DFT results

Formula	Space group	System	Functional	Remark	Result	lab value
V2ErRb3O8	P-3m1	under biaxial strain of +2.4% in the (11-20) plane	PBEsol	not the ground state	lattice strain perpendicular to the (11-20) planes -0.965 %	-
TaLaPb2O6	R-3	-	r2SCAN	-	elastic constant C33 146.5 GPa; elastic constant C44 50.25 GPa; ν_VRH 0.327; speed of sound (longitudinal, polycrystalline) 4.218 km s⁻¹; transverse elastic wave velocity in the polycrystal 2.137 km s⁻¹; Debye temperature from elastic constants 285.6 K	-
Ga2ZnSe4	Fd-3m	uniaxial [110] strain of -3%	r2SCAN	-	energy difference ΔE with respect to the unstrained lattice 5.431 meV per atom; applied uniaxial stress (σ > 0 for tension) -2.701 GPa	-
CdF2	Pnma	-	BEEF-vdW	doubtful	hole effective mass (harmonic mean over directions) 5.700 mₑ	-
BiSr4SbBr2	P2_1/m	-	LAK	-	calculated direct band gap 1.075 eV	-
MgIn2	I4/mmm	-	r2SCAN	-	volume 23.9 Å³ per atom	-
Sn2Rh2YMg	P-3m1	-	r2SCAN+SOC	-	E_f -0.72 eV per atom	-
C10H8N2S2	P2_1/c	0.5 GPa	HSE06+D3	-	volume 10.5 Å³ per atom	C10H8N2S2 (P21/c) at ambient pressure: volume = 10.94 Å³/atom (153 K, diffraction)